First-principles data

[WC] Rb₂KAs [P6₃/mmc]: computed band gap = 0.00 eV
[r2SCAN+D3(BJ)] C18H14O2S2 [P-1]: a-axis length = 3.806 Å, b lattice parameter = 9.814 Å, lattice constant c = 10.67 Å, theoretical density = 1.478 g/cm^3, average nearest-neighbor distance = 1.166 Å
[DFT-LDA] CrV₂MoN₄ [P3m1], P3m1 chemical order, 9% hetero-pairs: N(E) within ~0.4 eV of EF = 0.478 states/eV per atom
[r2SCAN meta-GGA] iron monoboride [Pnma], moments alternating up-down-up-down: magnetic moment = 0.00 μB per atom; vs measured: FeB (Pnma): saturation moment per atom 0.56 μB (extrapolated to 0 K)
[rSCAN] Mg₂Cu [Fm-3m]: N(E) within ~0.2 eV of EF = 0.440 states/eV per atom, average Fermi velocity = 10.11 10⁵ m/s
[r2SCAN+D3(BJ)] chromium pentafluoride [C2/m]: computed band gap = 0.52 eV
[GGA-PBEsol] Sr₂NiPdTe₄ [C2/m]: atomic volume = 29.2 Å³/atom
[OFR2] HfCu₄Zn [F-43m]: N(E) within ~0.2 eV of EF = 0.185 states/eV per atom
[HSE06 hybrid DFT] Ta₃CoNi₂Si₃ [P3m1] (remark: doubtful: the average over energy may be far from the value at the Fermi level itself, and can even change the other way): N(E) within ~0.2 eV of EF = 0.244 states/eV per atom
[LAK] RhCu5 [C2/m]: N(E) within ~0.2 eV of EF = 0.418 states/eV per atom
[r2SCAN meta-GGA] Cs2AuBi [Cmcm]: enthalpy of formation = -0.55 eV atom⁻¹
[r2SCAN meta-GGA] Sn₈Pb [I4/mmm] (remark: doubtful): N(E) within ~0.2 eV of EF = 0.476 states/eV per atom
[HSE06 hybrid DFT] Ti₃Pd₂PtIn₃ [P-62m]: atomic volume = 17.5 Å³/atom
[HSE06 hybrid DFT] UCo₂Ge₂ [I4/mmm] (remark: doubtful): atomic volume = 16.8 Å³/atom; vs measured: volume 15.81 Å³/atom (diffraction)
[HSE06 hybrid DFT] ordered Rb₀.₅Li₁.₅S [C2/m], under biaxial strain of +2.25% in the (100) plane: computed direct band gap = 4.075 eV, E_strain = 2.743 meV per atom, average in-plane stress (tensile positive) = 1.005 GPa
[GGA-PBEsol] La2Cu2Se5 [P42/m]: enthalpy of formation = -1.08 eV atom⁻¹
[HISS] C10H6O6 [C2/c], at 1 GPa: computed direct band gap = 3.461 eV
[mTASK] BeMg₃S₄ [I-42m]: hole effective mass mh* harmonically averaged over directions = 0.799 mₑ
[PET-OMat-S (machine-learned potential)] TiNb₄Mo [F-43m], fixed TiV₄Mo cell: vL (polycrystal) = 7.123 km/s, S-wave velocity of the polycrystalline material = 2.688 km/s, θD from elastic constants = 372.0 K
[PET-OMat-S (machine-learned potential)] lutetium dicarbide [C2/c]: incompressibility = 100 GPa
[PET-OMat-S (machine-learned potential)] PtCo₄ [I4/m]: enthalpy of formation = -0.04 eV atom⁻¹
[r2SCAN meta-GGA] VGa2 [P6222]: computed band gap = 0.00 eV
[N12-SX] Mg3NiO4 [Cmmm]: magnetic moment = 0.00 μB per atom
[rVV10] C₃H₃BrN₂O₃ [P2₁/m], under biaxial strain of -0.5% in the (001) plane: E_strain = 0.055 meV per atom, average in-plane stress (tensile positive) = -0.109 GPa